Simulation summary

- Sr2CoO2Cl2 in I4/mmm: r2SCAN linear response, Monte Carlo linear-response Néel temperature TN 169 K
- α-diiron trioxide: r2SCAN linear response, Monte Carlo linear-response Néel temperature TN 1104 K [measured: Néel temperature = 955 K (hematite (α), weakly ferromagnetic or antiferromagnetic)]
- Ca3AgRuO6 (calcium silver ruthenium oxide) in R-3c, transition: Néel: r2SCAN linear response, Monte Carlo linear-response Néel temperature TN 61 K
- LaAcNi2O5 (lanthanum actinium nickel oxide) in P4/mmm: r2SCAN linear response, Monte Carlo linear-response Néel temperature TN 351 K
- cubic perovskite AgNiF3 in Pm-3m, transition: Néel: r2SCAN linear response, Monte Carlo linear-response Néel temperature TN 320 K
- K2CoPdF6 (potassium cobalt palladium fluoride) in P4/mmm: r2SCAN linear response, Monte Carlo linear-response Néel temperature TN 555 K
- SmFeN2 (samarium iron nitride) in P3121: r2SCAN linear response, Monte Carlo linear-response Néel temperature TN 1668 K
- BaMn2N2 (barium manganese nitride) in I4/mmm, transition: Néel: r2SCAN linear response, Monte Carlo linear-response Néel temperature TN 1070 K
- Ba3Ir2O9 (barium iridium oxide) in R-3m, transition: Néel: r2SCAN linear response, Monte Carlo linear-response Néel temperature TN 174 K
- KLaCuO5C in P4bm: r2SCAN linear response, Monte Carlo linear-response Néel temperature TN 145 K
- K5Co2Fe3O10 (potassium cobalt iron oxide) in I-42d: r2SCAN linear response, Monte Carlo linear-response Néel temperature TN 887 K
- orthorhombic perovskite OsNaO3: r2SCAN linear response, Monte Carlo linear-response Néel temperature TN 684 K [measured: Néel temperature = 410 K]